DFT results

## TiZr2Ru (I4/mmm)
GGA-PBEsol results
calculated bandgap: 0.0 eV

## CaMg3Bi2N6 (P1)
HSE results
calculated bandgap: 1.6 eV

## ZrW (Fd3̄m, No. 227)
GGA-PBEsol results
calculated bandgap: 0.0 eV

## ErMn₂Si₂ (I4/mmm, No. 139)
r²SCAN results
calculated bandgap: 0.0 eV

## B₇PSb₆ (I4̄m2, No. 119)
GGA-PBEsol results
calculated bandgap: 0.0 eV

## CrAg₅ (Cmmm, No. 65)
AM05 results
calculated bandgap: 0.0 eV

## AgMgInS₃ (Cm, No. 8)
HISS+SOC results
calculated bandgap: 2.3 eV

## TiV₄W (F4̄3m, No. 216)
optB88-vdW results
calculated bandgap: 0.0 eV

## In₂GaAlP₃Bi (Cm, No. 8)
HSE results
calculated bandgap: 0.5 eV

## Cu2SnTe3 (Imm2), +2% biaxial strain in the (010) plane
HSE results
remark: doubtful
calculated bandgap: 0.2 eV

## BaAg₂PtAu (I4mm, No. 107)
rVV10 results
calculated bandgap: 0.0 eV

## Bi2Sc2STe5 (R3m)
HISS results
calculated bandgap: 1.2 eV

## Al₂Te₅ (I4/m, No. 87)
r2SCAN+D4 results
calculated bandgap: 1.5 eV

## LiNb₃O₈ (Cm, No. 8), pressure: 2 GPa
GGA-PBEsol results
calculated bandgap: 2.4 eV
measured: LiNb3O8 (P21/c) at ambient pressure: band gap 3.76 eV (powder, diffuse reflectance)

## Li₂PdGa (F4̄3m, No. 216)
PBEsol+DMFT results
calculated bandgap: 0.0 eV

## N₂H₈AtCl (F4̄3m, No. 216)
PBEsol+SOC results
calculated bandgap: 3.0 eV

## TiGeSi (C2/c, No. 15)
HSE results
calculated bandgap: 0.0 eV

## RuWCN (Pmn2₁, No. 31)
OFR2 results
calculated bandgap: 0.0 eV

## SnPS3 (R-3)
GW (G0W0@PBE) results
calculated bandgap: 2.2 eV

## CsCuPo (P4/nmm, No. 129)
GGA-PBEsol results
remark: doubtful: the gap is so narrow that the bands may be crossed or inverted
calculated bandgap: 0.0 eV

## BaAlSb₂O₈ (P3̄m1, No. 164)
HSE results
calculated bandgap: 0.0 eV

## CaZnGe (P4/nmm)
HSEsol results
calculated bandgap: 0.0 eV

## AuNi₇ (Fm3̄m, No. 225)
AM05 results
calculated bandgap: 0.0 eV

## Cs₂Ag₂TiSe₄ (C222, No. 21)
r2SCAN+rVV10 results
calculated bandgap: 1.6 eV